Computed values

Task: estimate the PBE result for Cs2SrGeI6 (No. 123) (1.5 GPa).
Answer: V/N 45 A^3/atom

Q: What does LDA give for rhenium ditelluride (No. 160)?
A: The density of states at the Fermi level is 0.829 states/eV per atom and the Fermi-surface average of vF is 2.431 10⁵ m/s.

Task: estimate the r²SCAN+rVV10 result for H4MnO2Br2 (C2/m) (remark: not the ground state).
Answer: largest atomic spin magnetic moment 4.538 μ_B

Q: What does PBEsol give for NaCuSnN2 (P-4m2)?
A: The V/N is 15 A^3/atom.

Q: What does r2SCAN give for ordered Sc0.8Al0.2N (No. 71) ((001)-plane biaxial strain: +1.5%)?
A: The total energy per atom referenced to zero strain is 7.549 meV/atom and the average in-plane stress (tensile positive) is 7.293 GPa.

Task: estimate the LDA (VWN) result for ordered Hf0.5Zr0.5N (No. 12).
Answer: mean density of states in a window of roughly ±0.2 eV centred on EF 0.252 states/eV per atom

Task: estimate the PBEsol result for a 2D form of SnSTe.
Answer: mean density of states in a window of roughly ±0.2 eV centred on EF 0.598 states/eV per atom

Q: What does r2SCAN give for potassium zinc fluoride (No. 221) (constrained to the KCdF3 lattice)?
A: The average nearest-neighbor distance ⟨dNN⟩ is 2.374 angstrom and the average Zn-site bond length (6 nearest neighbors) is 2.193 angstrom.

Task: estimate the MACE-MPA-0 (machine-learned potential) result for MnCo3 (No. 47).
Answer: V/N 11 A^3/atom

Q: What does PBE give for ZnZrH6 (No. 166)?
A: The V/N is 7 A^3/atom.

Task: estimate the rev-vdW-DF2 result for ZnFeSe2 (No. 115).
Answer: largest atomic spin magnetic moment 2.835 μ_B

As measured, AlIr (Pm-3m) has a density of 13.709 g/cm³ (X-ray) and a = 2.987 Å.
Q: What does PBEsol give for B2 AlIr (Pm-3m)?
A: The ρ is 13.62 g/cm^3, the average nearest-neighbor distance ⟨dNN⟩ is 2.589 angstrom, the lattice parameter a is 2.989 angstrom and the average Ir-site bond length (8 nearest neighbors) is 2.589 angstrom.

Experiment gives unstrained Be12Ti (I4/mmm) a density of 2.28 g/cm³ (ceramic). Experiment gives unstrained Be12Ti (Mn12Th type, I4/mmm) c = 4.19 Å.
Task: estimate the PBE result for Be12Ti (I4/mmm) (+0.75% biaxial strain in the (100) plane).
Answer: c-axis lattice parameter 4.197 angstrom, ρ 2.291 g/cm^3, average nearest-neighbor distance ⟨dNN⟩ 2.172 angstrom, shortest Ti nearest-neighbour distance 2.563 angstrom, distance from Ti to its farthest first-shell neighbor 2.800 angstrom and strain perpendicular to the (100) plane -0.088 %

When unstrained MgSiO3 (R-3) is measured, the highest zone-centre phonon is 802 cm⁻¹ (powder, 293 K, Raman spectroscopy).
Q: What does MACE-MPA-0 (machine-learned potential) give for magnesium metasilicate (No. 12) ((100)-plane biaxial strain: -3%) (remark: without LO-TO splitting)?
A: The highest optical phonon frequency at Γ is 1014 1/cm.

Q: What does PBE give for Fe3Pb (Fm-3m)?
A: The mean density of states in a window of roughly ±0.2 eV centred on EF is 0.855 states/eV per atom, the Fermi-surface average of vF is 3.313 10⁵ m/s, the spin polarization near EF is -43.03 % and the largest atomic spin magnetic moment is 2.619 μ_B.

Task: estimate the MACE-MPA-0 (machine-learned potential) result for CoPt2Cu (P2/m).
Answer: Hill-averaged shear modulus GH 81.66 GPa, E_Hill 217.1 GPa, νH 0.329, polycrystalline longitudinal sound velocity 4.577 km/s, polycrystalline shear wave velocity 2.309 km/s and ΘD (elastic) 320.6 K

Q: What does Buckingham (force field) give for titanium dioxide-II (No. 60) (+1% uniaxial deformation along [001], cell otherwise fixed)?
A: The total energy per atom referenced to zero strain is 1.183 meV/atom and the stress along the uniaxial loading direction (positive for tension) is 3.748 GPa.

Q: What does PET-OMAD-S (machine-learned potential) give for Nb5Al2C3 (No. 166)?
A: The lowest optical-branch frequency at the BZ center (negative for an imaginary mode) is 70.84 1/cm.

Task: estimate the SevenNet-l3i5 (machine-learned potential) result for Ba3Nb2SnO9 (No. 65).
Answer: lowest optical-branch frequency at the BZ center (negative for an imaginary mode) 72.22 1/cm

Task: estimate the PBEsol0 result for GaScO3 (No. 155) (constrained to the GaAlO3 lattice).
Answer: calculated band gap 7.4 eV

Task: estimate the PBEsol result for CdPbSTe (No. 160).
Answer: heat of formation -0.4 eV per atom

Q: What does PBE give for rhombohedral Al4C3 (R-3m) (+4.5% biaxial strain in the (0001) plane, other dimensions held)?
A: The average nearest-neighbor distance ⟨dNN⟩ is 2.018 angstrom, the shortest Al nearest-neighbour distance is 1.942 angstrom and the distance from Al to its farthest first-shell neighbor is 2.159 angstrom.

Task: estimate the PET-MAD-S 1.6 (machine-learned potential) result for Cs2CuScI6 (Fm-3m) (remark: doubtful: the cell is unstable against strain in DFT).
Answer: single-crystal elastic constant C11 20.32 GPa, single-crystal elastic constant C12 23.90 GPa and single-crystal elastic constant C44 13.91 GPa

Task: estimate the r2SCAN result for manganese(II) pyrophosphate (No. 14) (remark: not the ground state).
Answer: largest atomic spin magnetic moment 4.567 μ_B

Q: What does optB88-vdW give for a 2D form of HfSnS4?
A: The calculated band gap is 0.3 eV.

Q: What does SCAN give for Fe2As (P4/nmm) (no spin) (remark: doubtful: it includes the strain energy of another functional's geometry)?
A: The ΔE relative to the FM-initialized calculation is 486.4 meV per Fe atom.

Measurements on SnO (P4/nmm) find a band gap of 0.7 eV (indirect, optical absorption).
Task: estimate the r2SCAN result for alpha-tin monoxide (No. 129).
Answer: calculated band gap 0.3 eV

In the lab, MgSiN2 (Pna21) shows a smallest direct gap of 6.35 eV (film, optical transmittance).
Q: What does PBEsol give for orthorhombic magnesium silicon nitride (uniaxially strained by +2.4% along [010])?
A: The calculated direct band gap is 4.359 eV.

Task: estimate the PBEsol+D3(BJ) result for ordered In0.4Ga0.4Al0.2As (No. 22) (ordered Imm2 structure with 0% unlike-atom pairs) (remark: doubtful: it includes the strain energy of another functional's geometry).
Answer: total energy minus that of the Imm2 configuration in which 40% of pairs are unlike 2.166 meV/atom

Q: What does LDA give for YIn4N5 (No. 87) ((001)-plane biaxial strain: +1.5%)?
A: The electron effective mass is 0.09 m0.

Task: estimate the LDA result for WMoSi4 (C2/m).
Answer: heat of formation -0.5 eV per atom

Task: estimate the PET-OMAD-S+D3(BJ) (machine-learned potential) result for In3PAsSb (No. 44).
Answer: V/N 28 A^3/atom